When ordered PtS0.5Se1.5 [P3m1, no. 156] is calculated with PBE+D3(BJ), the atomic volume is 19.1 Å^3/atom.
When CsCl-type LiPb is calculated with GGA-PBE, the atomic volume is 22.6 Å^3/atom. Experimentally, LiPb (Pm-3m) has a volume of 21.84 Å³/atom (diffraction).
When TaWCN [R3m, no. 160] ([0001] axis strained uniaxially by +3%) is calculated with PET-MAD-S 1.6 (machine-learned potential), the atomic volume is 10.9 Å^3/atom.
When Ir5Sn7 [I4mm, no. 107] is calculated with PET-OMAD-S (machine-learned potential), the atomic volume is 19.7 Å^3/atom.
When TiWCu2 [Pmm2, no. 25] is calculated with GGA-PBE, the atomic volume is 14.4 Å^3/atom.
We ran optB88-vdW on ordered W0.5Mo0.5O3 [P4/mmm, no. 123] and found that its atomic volume is 13.8 Å^3/atom.
We ran GGA-PBE on α-TiPt and found that its atomic volume is 15.7 Å^3/atom. In the lab, TiPt (Pm-3m) shows a volume of 16.26 Å³/atom (diffraction).
We ran MACE-MPA-0+D3(BJ) (machine-learned potential) on Sc4InN5 [Immm] (+3% biaxial strain in the (001) plane) and found that its atomic volume is 12.0 Å^3/atom.
When Sr2IrO4 [I4/mmm] (at 4.5 GPa) is calculated with DFT-LDA, the atomic volume is 13.0 Å^3/atom. When Sr2IrO4 (I41/acd) at ambient pressure is measured, the volume is 13.89 Å³/atom (diffraction).
When NbTiCo4 [F-43m, no. 216] is calculated with GGA-PBEsol, the atomic volume is 11.9 Å^3/atom.
We ran GGA-PBE on MoCrO4 [Cmm2, no. 35] ([100] axis strained uniaxially by -1%) and found that its atomic volume is 10.5 Å^3/atom.
We ran rigid-ion Morse (force field) on ordered Sn0.5Ge0.5O2 [P2_1/c, no. 14] (+1% equibiaxial strain in (001)) and found that its atomic volume is 10.8 Å^3/atom.
When MnFeTi2O6 [R3] (at 1.5 GPa) is calculated with GGA-PBEsol, the atomic volume is 10.0 Å^3/atom.
When TaVAsP [Imm2] is calculated with GGA-PBE, the atomic volume is 15.7 Å^3/atom.
We ran MACE-MPA-0+D3(BJ) (machine-learned potential) on Lu2Si2O7 [P2_1/m, no. 11] and found that its atomic volume is 12.2 Å^3/atom. In the lab, Lu2Si2O7 (C2/m) shows a volume of 12.51 Å³/atom (293 K, diffraction).
We ran PBE+U on melilite-type SrGdAl3O7 [Cmm2, no. 35] and found that its atomic volume is 13.5 Å^3/atom.
When ordered Sr0.5Ba0.5HfO3 [P4/mmm, no. 123] is calculated with DFT-LDA, the atomic volume is 13.5 Å^3/atom.
We ran PET-OMat-S+D3(BJ) (machine-learned potential) on rock-salt NaF [Fm-3m] (-1% biaxial strain in the (111) plane) and found that its atomic volume is 12.2 Å^3/atom. Experimentally, unstrained NaF (Fm-3m) has a volume of 12.49 Å³/atom (341 K, diffraction).
When bcc W is calculated with GGA-PBEsol, the atomic volume is 15.7 Å^3/atom. As measured, W (Im-3m) has a volume of 15.85 Å³/atom (298 K, diffraction).
When Hf2VC3 [C2/m, no. 12] is calculated with PET-OMat-S (machine-learned potential), the atomic volume is 11.3 Å^3/atom.
We ran GGA-PBEsol on ZrSi4C5 [I-4] and found that its atomic volume is 11.4 Å^3/atom.
When Pd2AuAg [Fm-3m, no. 225] is calculated with PET-MAD-S 1.6 (machine-learned potential), the atomic volume is 16.4 Å^3/atom.
We ran EAM (force field) on Ag [Fm-3m] and found that its atomic volume is 17.1 Å^3/atom. Experimentally, it has a volume of 17.05 Å³/atom (293 K, diffraction).
When YSc3Al2N6 [P3m1, no. 156] (P3m1 ordered phase, 25% dissimilar pairs) is calculated with r2SCAN meta-GGA, the atomic volume is 10.9 Å^3/atom.
We ran WC on Ti4CoAlN2 [P-6m2] and found that its atomic volume is 12.2 Å^3/atom.
We ran GFN1-xTB (tight binding) on ordered Ge0.125Si0.875 [Amm2, no. 38] ([001] axis strained uniaxially by +0.5%) and found that its atomic volume is 22.3 Å^3/atom.
We ran SevenNet-l3i5 (machine-learned potential) on WC-type NbN [P-6m2, no. 187] (+0.75% equibiaxial strain in (11-20)) and found that its atomic volume is 11.2 Å^3/atom. Experiment gives unstrained NbN (P-6m2) a volume of 10.44 Å³/atom (diffraction).
When MgSc2SiO6 [P-6m2] is calculated with MACE-MPA-0+D3(BJ) (machine-learned potential), the atomic volume is 10.7 Å^3/atom.
When FeTaP2I2 [P-6m2, no. 187] (-1.6% equibiaxial strain in (0001)) is calculated with PBE+D3(BJ), the atomic volume is 19.8 Å^3/atom.
When PbVGe2O7 [Ama2, no. 40] is calculated with PBE+U, the atomic volume is 14.7 Å^3/atom.
We ran GGA-PBE on VO2 [I4_1/amd, no. 141] and found that its atomic volume is 11.0 Å^3/atom. In experiments on VO2 (P21/c), the volume is 9.84 Å³/atom (diffraction).
When LiIn [Fd-3m] is calculated with r2SCAN meta-GGA, the atomic volume is 19.9 Å^3/atom. In experiments on it, the volume is 19.53 Å³/atom (diffraction).